Calculated properties

crystal; space group; case; expt.; theory; remark; computed bandgap [eV]
PbHgTe2; R3m; -; -; DFT (LDA); -; 0.41
GaB₅N₄Sb₂; Amm2; -; -; PBE+D3(BJ); -; 0.00
MgZn₂O₃; C2/m; -; MgZn2O3 (alloy, P63mc): band gap = 3.99 eV (film, optical transmission); mBJ; -; 3.65
MgZnSi₂O₆; C2/c; [100], [010] shear strain component = +2.25%; -; DFT-PBEsol; -; 4.04
SnSi₆Ge₇; R3; -; -; rVV10; -; 0.63
Pb₂SbNbO₆; Amm2; -; -; PW91; doubtful: it relaxed to a cell whose proportions differ from the given one's by over 8%; 0.94
ordered AlSe₀.₅S₀.₅; P6₃mc; -; -; r2SCAN+D3(BJ); -; 1.53
HfSi₂O₆; C222; -; -; DFT-PBEsol; -; 4.96
B2 NiMn; -; in the unit cell of NiTi; unstrained NiMn (L1_0, P4/mmm): band gap = 0 eV (a metal, no gap); DFT-PBE; -; 0.00
CsLiSnN₂; P4̄m2; -; -; PBE0@PBE; -; 2.23
ordered NiSi₀.₂₅Ge₀.₇₅; Pm; +1.5% [100] uniaxial strain; -; DFT (LDA); -; 0.00
In2GaBAs4; I-4; +2% biaxial strain in the (100) plane; -; HSE06@PBE; -; 0.83
CuAu-ordered AlInAs2; P-4m2; +0.8% uniaxial strain along [110]; -; DFT-PBE; -; 0.68
Pb₄Sn₃Te₇; C2/m; +3% [100] uniaxial strain; -; HSE06@PBE; doubtful: the step to a band edge, which was taken from another method's bands, may not hold here; 0.51
Ba3Ti2SnO9; P4/mmm; +2.4% biaxial strain in the (100) plane; -; PBE+U; -; 1.51
MoGeO4; I-4m2; -; -; WC; -; 0.00
Si₄CGe₃; Pm; +2.4% [001] uniaxial strain; -; optB88-vdW; -; 0.00
B₂NAs; P6̄m2; in the unit cell of B₂NP; -; rev-vdW-DF2; -; 0.24
ordered Hf₀.₃₇₅Ti₀.₆₂₅N; Pmmm; +1.6% [100] uniaxial strain; -; DFT-PBEsol; -; 0.00
Li₂HCl; R3̄m; uniaxial strain ∥ [11̄00]: +3%, transverse dimensions constant; -; PBE0@PBE; -; 5.57
Ge₂BiSb₃Te₈; Pm; -2.4% biaxial strain parallel to (001); -; HSE06@PBE; doubtful: the step to a band edge, which was taken from another method's bands, may not hold here; 0.25
NiSi2; Fm-3m; -2.4% biaxial strain in the (110) plane; -; DFT-r2SCAN; -; 0.00
Pb₈C₇Ge; P3m1; 4 GPa; -; DFT-PBE; -; 0.00
α-germanium(II) sulfide; -; -; band gap = 1.59 eV (single crystal, room-temperature absorption); optB88-vdW; -; 1.35